- lanthanum silver copper oxide La₈Ag₇CuO₁₆ (#2): r²SCANh theoretical band gap Eg 3.67 eV
- chromium hafnium molybdenum fluoride Cr₈Hf₇MoF₄₈ (#139): r²SCAN+U density 4.09 g/cm^3, ΔE vs. competing phases 60 meV atom⁻¹, D(EF) 0.24 per eV per atom
- CoTi4S8 (C2/m), (100) surface: r2SCAN surface energy σ 0.49 J/m^2
- La₄O₄Se₃ (#38): r2SCAN volume 21.2 Å3/atom [lab value: volume = 21.19 Å³/atom (diffraction)]
- ordered Mg₀.₂Zn₀.₈Se (#156): r²SCAN+U, scaled to measurement r2SCAN+U-derived photon energy of Mn(II) emission 2.25 eV
- hafnium gallium carbide Hf₂GaC (#194): r2SCAN volume 16.2 Å3/atom
- ordered MgGe₀.₅Si₀.₅N₂ (#31): r²SCAN+rVV10 formation energy per atom -1.05 eV/atom
- wurtzite-derived ZnSiN₂, element: N: r²SCAN, initial state alone average nitrogen 1s XPS binding energy (initial-state estimate) 394.21 eV, span of 1s core-level energies over all nitrogen sites without final-state effects 0.12 eV